r²SCAN predicts that the (001) facet of Be₈Sn₅Se₁₀Cl₁₆ in P1̄, no. 2 has a surface formation energy of 0.0 J m-2.

r²SCAN gives the (210) facet of B2 HfNi in Pm3̄m, no. 221 (spin polarization neglected) a surface formation energy of 2.1 J m-2.

r²SCAN gives Mn2Al3 in I4/mmm an atomic volume of 14 Å³ per atom.

r²SCAN predicts that Sn3NbOF11 in P1 has a theoretical energy gap of 3.3 eV.

r²SCAN gives CsCa₃SiAs in P4̄2₁m, no. 113 a mass per unit volume of 2.92 g/cm^3, an energy relative to competing phases of 60 meV/atom and an energy of cohesion of 3.16 eV per atom.

r²SCANh predicts that Bi₃HfGeTa₁₁O₃₆ in P1, no. 1 has a mass per unit volume of 8.89 g/cm^3.

r²SCAN predicts that La4FeIr5 in Pmna has an atomic volume of 22 Å³ per atom.

r²SCAN gives the (112) facet of Ta₂NiOs₃Rh₂ in P4̄m2, no. 115 (spin polarization neglected) a surface formation energy of 2.8 J m-2.

HSE predicts that Li₃N (lithium nitride) in Pm3̄n, no. 223 has an atomic volume of 8 Å³ per atom. As measured, Li3N (P6/mmm) has a volume of 11.36 Å³/atom (diffraction).

r²SCAN gives an interstitial hydrogen atom in half-Heusler LiMgSb a H binding energy (one added atom) of -1.67 eV, a relaxation volume of one H interstitial of 3.5 Å³ and a change in total magnetization of the cell upon insertion of one H atom of 0.96 Bohr magnetons.

the study of adsorption in HSE06+D4 (starting from r²SCAN's structures) gives the (310) facet of Bi₂GeO₅ in Cmc2₁, no. 36 (slab: large) an E_ads(H) from HSE06+D4 of -0.49 eV.

r²SCAN+U predicts that Mg₇Co₂O₉ in Cmmm, no. 65 has a magnetization M of 0.0 μB/atom.

r²SCAN predicts that the (201̄) facet of Y₆Hf₁₂Ga₄N₉ in C2/m, no. 12 has a surface formation energy of 2.2 J m-2.

a fit to the RPA's screening (on r²SCAN's bands) predicts that LuCuO₂ in P6₃/mmc, no. 194 has an inverse screening length of 1.37 Å⁻¹.

r²SCAN gives the (102) facet of PrCuS₂ in P2₁/c, no. 14 (remark: 4f levels left out) an E_vac − E_VBM of 4.6 eV.

r²SCAN gives an interstitial hydrogen atom in Ti₂Os₃As in P3̄m1, no. 164 a H binding energy (one added atom) of -0.68 eV, a relaxation volume of one H interstitial of 9.7 Å³ and a change in total magnetization of the cell upon insertion of one H atom of 0.00 Bohr magnetons.